Calculated properties

[r2SCAN] NiMo₂ (P3̄m1): volume per atom = 14.2 Å3/atom
[MACE-MPA-0 (machine-learned potential)] RuNbO₄ (Cmmm), +0.8% [100] uniaxial strain: volume per atom = 11.7 Å3/atom
[LDA] carborundum (P6̄m2): volume per atom = 10.6 Å3/atom; vs expt.: SiC (27-layer polytype, R3m): volume = 10.34 Å³/atom (diffraction)
[rev-vdW-DF2] W₃TaS₅Se₃ (P3m1): volume per atom = 19.3 Å3/atom
[MACE-MPA-0 (machine-learned potential)] BaAl₂SnO₆ (R32), under 1.5 GPa pressure: volume per atom = 11.5 Å3/atom
[SevenNet-l3i5 (machine-learned potential)] zirconium cobalt trihydride (Cmcm): volume per atom = 8.0 Å3/atom
[PBE] PbGe₃O₈ (Cmmm): volume per atom = 10.9 Å3/atom
[MACE-MPA-0 (machine-learned potential)] LiSr₄Mg (I422): volume per atom = 43.2 Å3/atom
[PET-OMat-S (machine-learned potential)] hexagonal close-packed iridium: volume per atom = 14.6 Å3/atom; vs expt.: Ir (Fm-3m): volume = 14.15 Å³/atom (diffraction)
[EAM (force field)] Cu5Co4Ni (P4/mmm) (remark: doubtful: it relaxed to a cell whose proportions differ from the given one's by over 8%): volume per atom = 11.7 Å3/atom
[PET-MAD-S 1.6+D3(BJ) (machine-learned potential)] CdTaVO₆ (Cm): volume per atom = 12.4 Å3/atom
[AM05] Cd₂AsF (P6̄m2): volume per atom = 22.5 Å3/atom
[revPBE] InAlN2 (P3m1): volume per atom = 13.4 Å3/atom
[PBEsol] monoclinic indium orthovanadate (C2/m): volume per atom = 13.9 Å3/atom; vs expt.: InVO4 (Cmcm): volume = 13.53 Å³/atom (diffraction)
[PBEsol] LiHgO (C2/c), under 2.5 GPa pressure: volume per atom = 14.5 Å3/atom
[r2SCAN] MgB₂H₈ (P4₂nm), -1% isotropic strain within the (100) plane: volume per atom = 8.4 Å3/atom
[BLYP+D3(BJ)] β-mercury(II) sulfide (F4̄3m): volume per atom = 25.8 Å3/atom; vs expt.: volume = 25.05 Å³/atom (diffraction)
[PBE] InFeNiO₄ (R3m): volume per atom = 11.9 Å3/atom
[PBE] Cd₂SeTe (P3m1): volume per atom = 32.7 Å3/atom
[MACE-MPA-0 (machine-learned potential)] ScInO3 (R-3), +1% biaxial strain in the (0001) plane: volume per atom = 13.7 Å3/atom
[PBEsol+D3(BJ)] Ga2NSb (P-4m2): volume per atom = 18.5 Å3/atom
[PBE] SnWO₅ (Pmn2₁): volume per atom = 14.5 Å3/atom
[MACE-MPA-0 (machine-learned potential)] vanadium(IV) oxide(B) (C2/m): volume per atom = 12.0 Å3/atom; vs expt.: volume = 11.42 Å³/atom (diffraction)
[LDA] SnSi₂C₃ (I4̄m2): volume per atom = 11.6 Å3/atom